Calculated properties

| Formula | Space group | Case | experiment | Method | Remark | Result |
|---|---|---|---|---|---|---|
| gallium-doped silicon with a dopant concentration of 10^19.6 cm⁻³, grown at 1200 °C under a hydrogen partial pressure of 10^0 bar | - | - | - | VASP (PBEsol) | - | log₁₀(p/cm⁻³) 19.60; E<sub>A</sub> − E<sub>V</sub> 0.0362 eV; thermodynamic supersaturation -0.274 eV |
| BiSeI | P3m1 | - | BiSeI (Pnma): smallest direct gap = 1.39 eV (film, room-temperature photoluminescence peak) | hybrid DFT (HSE06) | - | theoretical smallest direct gap 1.68 eV |
| LiOH | P2<sub>1</sub>2<sub>1</sub>2<sub>1</sub> | - | LiOH (P4/nmm): volume = 9.08 Å³/atom (diffraction) | DFT (r2SCAN) | - | volume per atom 7.8 A^3/atom |
| Pt3GaTe2 | P63/mmc | (0001) surface | - | DFT (r2SCAN) | - | work function φ 4.19 eV |
| BiBaTlF<sub>6</sub> | Cmcm | - | - | DFT (r2SCAN) | - | volume per atom 18.3 A^3/atom |
| tetragonal Ru₂EuAs₂ | I4/mmm | - | - | DFT (r2SCAN) | - | E<sub>form</sub> -0.79 eV per atom |
| HfGeS<sub>4</sub> | C2/m | - | - | hybrid DFT (HSE06) | - | theoretical VBM–CBM gap 2.02 eV |
| (10-13) 4H-PbI<sub>2</sub> surface | - | - | - | r2SCAN+rVV10 | - | surface formation energy 0.27 J m-2 |
| CuI | Pbam | Te on I's site | - | r2SCAN+rVV10, against HSE06's band edges | - | dopant acceptor level above the VBM 0.98 eV; depth ΔE of the deepest defect level from the closer of E<sub>c</sub> and E<sub>v</sub> 0.98 eV |
| Cu(111) surface under −1% strain at 165 °C and 100 Pa | - | - | - | VASP (RPBE) | - | lowest swap energy with the first subsurface layer 0.00 eV; activation energy for O + H 1.04 eV; forward activation energy of the OH + H step 0.84 eV; base-10 logarithm of the cleaning time in seconds 1.23 |
| AgPd<sub>2</sub>Sc<sub>3</sub>Gd<sub>3</sub> | P-62m | - | - | DFT-PBE | - | crystallographic density D<sub>x</sub> 7.07 g cm⁻³; energy relative to competing phases 47 meV/atom; cohesive energy 4.16 eV per atom; Fermi-level density of states 1.24 per eV per atom |
| CaAuPb | Pmmn | - | - | DFT (r2SCAN) | - | volume per atom 25.4 A^3/atom |
| MgSeO<sub>3</sub> | Pnma | - | - | DFT (r2SCAN) | - | crystallographic density D<sub>x</sub> 4.42 g cm⁻³; energy relative to competing phases 37 meV/atom; cohesive energy 4.31 eV per atom |
| InSe with 20% GaSe, doped with 10^16.7 cm⁻³ Cd, grown at 325 °C with anion share 1 | - | - | - | VASP (PBEsol with hybrid band edges) | in holes, at the solubility limit | common logarithm of the doping limit per cubic centimetre 14.85 |
| Co<sub>3</sub>Gd | R-3m | - | density = 9.26 g/cm³ | DFT (r2SCAN) | - | crystallographic density D<sub>x</sub> 9.33 g cm⁻³; energy relative to competing phases -2 meV/atom; cohesive energy 4.63 eV per atom; Fermi-level density of states 0.78 per eV per atom |
| In<sub>2</sub>MgO<sub>2</sub>Cl<sub>4</sub> | C2/m | - | - | DFT (r2SCAN) | - | largest principal effective mass of holes 18.2 m_e; splitting between the top two valence bands at the VBM 0.07 eV; minimum interband spacing to the next-higher band over near-edge electron states 1.65 eV; smallest energy separation to the next band among states near the valence band maximum 0.00 eV |
| beryllium-doped InP with a dopant concentration of 10^16.5 cm⁻³, grown at 1000 °C and anion share 0.93 | - | - | - | Our DFT code (r2SCAN) | - | log₁₀(p/cm⁻³) 16.48; E<sub>A</sub> − E<sub>V</sub> 0.0331 eV; log10(compensating charge concentration [cm^-3]) 15.11; thermodynamic supersaturation -0.427 eV |
| type-A NiSi<sub>2</sub>/Si interface with Pt first, 1/3 ML Sb in plane 0 and a doping concentration of 3 × 10²⁰ cm⁻³ | - | - | - | DFT-PBEsol | - | work of separation 2.39 J m-2; E<sub>F</sub> depth into the slab bands 0.00 eV |
| olivine-type InLiGeO<sub>4</sub> | - | - | - | r2SCAN+rVV10, averaged at 300 K | - | direction-averaged hole mass 2.33 m_e |
| (100) IrLu<sub>3</sub> surface | Pnma | - | - | DFT (r2SCAN) | - | surface formation energy 1.25 J m-2 |
| Al<sub>3</sub>Ir<sub>2</sub>Ac | P6/mmm | - | - | DFT-PBE | - | theoretical VBM–CBM gap 0.00 eV |
| TiScLiO<sub>4</sub> | P4<sub>1</sub>22 | - | - | DFT (r2SCAN) | - | optical dielectric constant calculated with r2SCAN 4.18 |
| solid solution of 15 mol% WSe<sub>2</sub> in WS<sub>2</sub>, Nb-doped at a level of 10^20.6 cm⁻³, after growth at 900 °C with anion share 0.7 | - | - | - | VASP (PBEsol with hybrid band edges) | in holes, at the solubility limit | common logarithm of the doping limit per cubic centimetre 19.89 |
| GdCsO<sub>2</sub> | R-3m | - | - | DFT (r2SCAN) | - | net spin moment 0.00 μB per atom |